When Cu₃Sc₃SeS₅ (#157) is calculated with optB88-vdW, the hole mass (harmonic mean over directions) is 0.506 m_e. When SrCa3Se8 (P2) is calculated with SCAN (remark: doubtful: it includes the strain energy of another functional's geometry), the formation energy is -1.46 eV/atom. When α-mercury sulfide (under biaxial strain of +1.6% in the (112̄0) plane) is calculated with PBEsol+D3 (remark: without LO-TO splitting), the highest zone-center phonon is 314 cm-1. As measured, unstrained HgS (cinnabar, P3121) has a highest zone-centre phonon of 347.6 cm⁻¹ (powder, Raman spectroscopy). We ran PBEsol on Ba₃HfTiSnO₉ (#156) and found that its static dielectric constant is 41.3.